First-principles data

AlIn₂YN₄ (I4̄m2) by PET-OMAD-S (machine-learned potential) -> volume 12.1 Å³/atom
Mn₂IrBa₃O₉ (R3m), -4.5% biaxial strain in the (0001) plane by RPBE (remark: doubtful) -> density of states within about 0.4 eV of the Fermi energy 0.310 states/eV per atom, spin polarisation of the electronic states near the Fermi level -31.98 %
PbLi₂NAs (P4/mmm), +0.5% biaxial strain in the (001) plane by optB88-vdW -> volume 17.2 Å³/atom
PbSi₂ (C2/m) by LDA (remark: doubtful) -> density of states within about 0.2 eV of the Fermi energy 0.035 states/eV per atom
GaAlBP3 (P63mc) by optB88-vdW (remark: doubtful: it includes the strain energy of another functional's geometry) -> heat of formation 0.08 eV atom⁻¹
TiPbO₃ (P4mm), +3.6% biaxial strain in the (100) plane by LDA -> strain energy per atom 16.39 meV per atom, mean biaxial stress (tension positive) 5.736 GPa
21R-SiC (R3m), +4.5% uniaxial strain along [0001] by PBEsol -> a-axis length 3.070 Å, lattice constant c 55.27 Å, mass density 3.098 g/cm³, ⟨dNN⟩ 1.897 Å, shortest Si–X distance (X in the first shell) 1.896 Å, distance from silicon to the furthest atom in its first coordination sphere 1.962 Å [expt.: unstrained SiC (21R, R3m): a = 3.08, c = 52.89 Å; unstrained SiC (hexagonal or cubic): density 3.217 g/cm³]
AlBaBO₃F₂ (P6̄2c) by PBE+D3(BJ) -> volume 12.4 Å³/atom [expt.: AlBaBO3F2 (P63/m): volume 12.12 Å³/atom (diffraction)]
Co₆ZrGe₃Si₃ (P6̄m2), +2% biaxial strain in the (0001) plane, other dimensions held by PBEsol -> ⟨dNN⟩ 2.391 Å, shortest Co–X distance (X in the first shell) 2.354 Å, distance from cobalt to the furthest atom in its first coordination sphere 2.596 Å
TiZrPb₂S₆ (Amm2) by PBEsol -> directional harmonic mean hole mass ⟨1/mh*⟩⁻¹ 0.596 m_0
Ga₂Co₃Fe₃C (P4mm) by rSCAN -> magnetization M 1.17 μ_B/atom
bcc Ge, at 0.5 GPa by GFN1-xTB (tight binding) -> volume 18.3 Å³/atom [expt.: Ge (Fd-3m) at ambient pressure: volume 22.63 Å³/atom (298 K, diffraction)]
NbTi₄CrN₆ (P3̄m1), +0.5% uniaxial strain along [0001] by PBEsol -> density of states within about 0.4 eV of the Fermi energy 0.439 states/eV per atom, spin polarisation of the electronic states near the Fermi level 4.22 %, maximum local spin moment 2.123 Bohr magnetons, strain energy per atom 0.262 meV per atom, tension-positive uniaxial stress 1.835 GPa
AlB2-type HfB₂ (P6/mmm), +0.8% uniaxial strain along [0001] by optB88-vdW -> density of states within about 0.2 eV of the Fermi energy 0.102 states/eV per atom, strain energy per atom 0.754 meV per atom, tension-positive uniaxial stress 3.059 GPa
Hg₂STe (P3m1), -2% uniaxial strain along [0001] by PET-OMat-S (machine-learned potential) (remark: without LO-TO splitting) -> highest-frequency Γ mode without LO–TO splitting 227 cm⁻¹
CoAgFe₂ (Cmmm) by PBEsol -> mass density 9.144 g/cm³, ⟨dNN⟩ 2.446 Å, lattice constant c 2.741 Å, mean distance between the silver site and the 14 closest atoms 2.758 Å
Ni₅Pt₄Fe₃ (Pmmm), +1.2% uniaxial strain along [001] by PBEsol -> density of states within about 0.4 eV of the Fermi energy 0.958 states/eV per atom, spin polarisation of the electronic states near the Fermi level -48.75 %, maximum local spin moment 2.999 Bohr magnetons, strain energy per atom 1.051 meV per atom, tension-positive uniaxial stress 2.385 GPa
Sc₂Ba₃O₅F₂ (I4/mmm) by LDA -> volume 15.1 Å³/atom
Cs2PbGeI6 (Fm-3m), +3% biaxial strain in the (001) plane, other dimensions held by PBEsol -> calculated Eg^dir 0.876 eV
ZnCd₇Se₈ (P3m1), +1.2% shear strain between [11-20] and [0001] by Stillinger-Weber (force field) -> strain energy per atom 0.328 meV per atom, shear stress component 0.324 GPa
Sr2Ti2Sb2OF2 (I4/mmm), +0.5% biaxial strain in the (001) plane by PBE -> relative change in the (001) interplanar spacing -0.538 %
FeCu₂GeSe₄ (I4̄2m) by r²SCAN+rVV10 -> magnetization M 0.00 μ_B/atom
wurtzite InP (P6₃mc), -3% biaxial strain in the (11-20) plane, other dimensions held by mBJ -> me* 0.23 m_0 [expt.: InP (P63mc): electron mass 0.078 m_e (nanostructure, along c, magneto-photoluminescence up to 29 T)]
LuYO₃ (P3m1), -1% biaxial strain in the (0001) plane by r2SCAN -> relative change in the (0001) interplanar spacing 1.136 %
NbZrHfN₃ (P3m1) by PET-MAD-S 1.6 (machine-learned potential) -> heat of formation -1.68 eV atom⁻¹
Al₃B₃N₄As₂ (Cm) by LDA -> mean first-shell distance at the As site 1.958 Å
Al₂GaInS₆ (R3) by MACE-MPA-0 (machine-learned potential) -> volume 19.2 Å³/atom
Al₂In₂As₃Sb (Pm) by r2SCAN (remark: doubtful) -> directional harmonic mean hole mass ⟨1/mh*⟩⁻¹ 0.157 m_0
GeSiO₄ (Cmmm), at 4 GPa by PBE -> distance from silicon to the furthest atom in its first coordination sphere 1.805 Å, change in cell volume -1.653 %
TaNbN2 (Imm2) by r2SCAN -> bulk modulus 344 GPa
rock-salt SnSe (Fm-3m) by PBEsol -> bulk modulus 56 GPa [expt.: SnSe (alpha-SnSe, GeS type, orthorhombic Pnma): bulk modulus 31.1 GPa (synchrotron powder XRD in DAC)]
HfSiO₄ (Ima2), at 3 GPa by r2SCAN (remark: doubtful) -> directional harmonic mean hole mass ⟨1/mh*⟩⁻¹ 2.249 m_0